First-principles data

AlZnAu2Mg (space group P3m1, trigonal) by PET-OMat-S (machine-learned potential) => mean atomic volume 18.6 Å^3/atom
Ag2Zr (space group I4/mmm, tetragonal) by r²SCAN+SOC => mean atomic volume 18.8 Å^3/atom
chalcopyrite ZnSnAs2 (space group I-42d) by DFT-LDA => mean atomic volume 24.9 Å^3/atom; vs measured: volume = 25.04 Å³/atom (diffraction)
Al2AgCuSTe3 (space group P1, triclinic) by hybrid DFT (HSE06) => mean atomic volume 26.6 Å^3/atom
Pb3Se2Te (space group P-3m1, trigonal) by SevenNet-0 (machine-learned potential) => mean atomic volume 31.9 Å^3/atom
Ba2NF (space group R-3m, rhombohedral) by DFT (PBEsol) => mean atomic volume 22.3 Å^3/atom
Cr8B3C (space group P422, tetragonal) by r²SCAN-L => mean atomic volume 9.1 Å^3/atom
Mo5Nb4Ti (space group P4/mmm, tetragonal) by PET-OMAD-S (machine-learned potential) => mean atomic volume 16.1 Å^3/atom
Pb2SeTe (space group Pmm2, orthorhombic) by r²SCAN+rVV10+SOC => mean atomic volume 31.9 Å^3/atom
Ca4CdO5 (space group C2/m, monoclinic) by DFT (r2SCAN) => mean atomic volume 13.7 Å^3/atom
WTa6 (space group C2/m, monoclinic) by DFT (PBEsol) => mean atomic volume 17.4 Å^3/atom
SnIr2Sr2 (space group C2/c, monoclinic) by DFT (r2SCAN) => mean atomic volume 24.8 Å^3/atom
Hg4S2SeTe (space group Amm2, orthorhombic) by DFT (r2SCAN) => mean atomic volume 29.3 Å^3/atom
Rh3W (space group Pm-3m, cubic) by PET-OMAD-S (machine-learned potential) => mean atomic volume 13.9 Å^3/atom; vs measured: Rh3W (P63/mmc): volume = 14.00 Å³/atom (diffraction)
Lu2Y6O (space group Fm-3m, cubic) by DFT (r2SCAN) => mean atomic volume 28.1 Å^3/atom
Be2GeSiP4 (space group I-4, tetragonal) by SCAN => mean atomic volume 17.1 Å^3/atom
Ir6RuMnNb4 (space group C2/m, monoclinic) by DFT (r2SCAN) => mean atomic volume 15.1 Å^3/atom
Ti5N (space group C2/c, monoclinic) by r²SCAN+rVV10 => mean atomic volume 14.9 Å^3/atom
Al3Co2Ti3 (space group P-62m, hexagonal) by PET-OMat-S (machine-learned potential) => mean atomic volume 14.7 Å^3/atom
ZrNiGeAs (space group P4/nmm, tetragonal) by DFT (PBEsol) => mean atomic volume 15.7 Å^3/atom
Cd6HgMgS4Se4 (space group Pm, monoclinic) by DFT (PBEsol) => mean atomic volume 26.1 Å^3/atom
Ag3Au2 (space group C2/m, monoclinic) by DFT (PBEsol) => mean atomic volume 16.8 Å^3/atom
InCu3 (space group Immm, orthorhombic) by PET-OMat-S (machine-learned potential) => mean atomic volume 14.2 Å^3/atom
In3CdIr2Sr4 (space group Cm, monoclinic) by DFT (PBEsol) => mean atomic volume 27.8 Å^3/atom